DFT results

| Crystal | Symmetry | System | Theory | Remark | Result | observed |
|---|---|---|---|---|---|---|
| rhombohedral ordered GeTe₀.₅Se₀.₅ | R3̄m | - | r²SCAN | - | net spin moment 0.00 μ_B/atom | - |
| NH3OF4 | P1 | - | r2SCAN+rVV10 | - | net spin moment 0.00 μ_B/atom | - |
| monoclinic Cs₂F₄HfO₂ | C2 | - | HSE06 | - | calculated smallest valence-to-conduction band separation at the same k-point 5.68 eV | - |
| tetragonal Li₂Se₄SrTi | I4̄2m | - | Meep, on r2SCAN with the gap of HSE06 | - | flat-lens zone efficiency η under 532 nm illumination 70 % | - |
| rhombohedral Cs₂IrNaPt₃Te₆ | R3̄m | - | r2SCAN+rVV10 | - | net spin moment 0.00 μ_B/atom | - |
| cubic B₆Co₂₁Ge₂ | Fm3̄m | - | r²SCAN | - | G 89 GPa; E-modulus 237 GPa | - |
| hexagonal As₂CaLa | P6₃/mmc | wavelength: 850, thickness: 1500, diameter: 20, bias: 2, gap: HSE06, bands: hse06 | AMSET (on HSE06's bands) | - | photodiode electron mobility μn 25.9 cm²/Vs; μh (photodiode) 114.1 cm²/Vs | - |
| monoclinic Cu₂InS₄Sb | Cm | - | r2SCAN+rVV10 | - | V/N 21.0 Å3/atom | - |
| monoclinic FNi₂O₄P | P2₁/c | - | r2SCAN+U | - | theoretical density 4.46 g/cm³ | - |
| BaCu2SnTe4 | Ama2 | - | r2SCAN+rVV10 | - | bulk modulus B0 34 GPa | - |
| cubic Rh₃V | Pm3̄m | spin-orbit: if heavy | r²SCAN | - | logarithmic average phonon frequency ω_log 21.0 meV; λ⟨ω²⟩ (r2SCAN, with any SOC correction) 145 meV² | - |
| hexagonal AcKS₂ | P6₃/mmc | - | HSE06 | - | calculated smallest valence-to-conduction band separation at the same k-point 3.83 eV; calculated electronic band gap Eg with SOC included 3.66 eV | - |
| tetragonal GaTaZn₂ | P4/mmm | - | r2SCAN, from the optical spectrum | - | intraband plasma frequency 5.37 eV | - |
| cubic ordered Mg₀.₂₅Cd₀.₇₅ (110) surface | Pm3̄m | - | r²SCAN | - | specific surface energy 0.60 J m-2 | - |
| hexagonal LaZn₂ | P6/mmm | - | r²SCAN | - | V/N 22.9 Å3/atom | LaZn2 (Imma): volume 23.00 Å³/atom (diffraction) |
| rhombohedral In₂Te₃ | R3̄m | - | HSE06+D3 | - | calculated band gap 0.00 eV | In2Te3 (F-43m): band gap 1.2 eV |
| rhombohedral BaCdS₂ | R3̄m | - | HSE06+D3 | - | calculated smallest valence-to-conduction band separation at the same k-point 3.18 eV; theoretical density 5.30 g/cm³; energy relative to competing phases 116 meV per atom | - |
| TiVO3 | R3c | - | HSE06, on the structure from r2SCAN+U, of the electrons alone, at long wavelengths | - | HSE06 refractive index 3.076; HSE06-calculated refractive-index anisotropy Δn 0.063 | - |
| Fe2MoO6 | Pbcn | (131) surface | r2SCAN+U | perhaps lowered by a distortion | specific surface energy 0.81 J m-2 | - |
| Li2CuP | F-43m | - | r2SCAN+rVV10 | - | G 56 GPa; E-modulus 136 GPa | - |
| Tl2Ba2Bi2Mg11F34 | P-1 | - | r²SCAN | - | calculated smallest valence-to-conduction band separation at the same k-point 4.70 eV | - |
| rhombohedral Ba₂KO₁₂SrTa₂Ti₂ | R3̄m | - | r²SCAN | - | spin polarization of the current (negative for minority spin) 0.00 %; lowest plasma frequency ωp along any direction 0.34 eV; max. eigenvalue of the ωp tensor 2.12 eV; ρ0λ 59.8 10⁻¹⁶ Ω m²; resistivity–mean free path product along the most favorable axis 40.5 10⁻¹⁶ Ω m²; root mean square Fermi velocity 3.63 10⁵ m/s | - |
| monoclinic BiLaO₄ | C2/c | - | Boltzmann equation in r2SCAN | - | ratio of coherence conductivity κc to total lattice thermal conductivity κL at 300 K (BTE with the r2SCAN functional) 7.09 %; κL anisotropy (max/min) at 300 K from the r²SCAN phonon BTE 1.47; smallest eigenvalue of the κL tensor at 300 K (r2SCAN-BTE) 3.72 W m⁻¹ K⁻¹; average frequency-normalised phonon linewidth at 300 K (Boltzmann transport, r2SCAN) 2.41 %; average lattice thermal conductivity at 300 K (r2SCAN) 4.4 W m⁻¹ K⁻¹ | - |
| wurtzite LiF | P63mc | (11-20) surface | r²SCAN | - | specific surface energy 0.60 J m-2 | LiF (Fm-3m): surface energy 0.34 J/m² (single crystal) |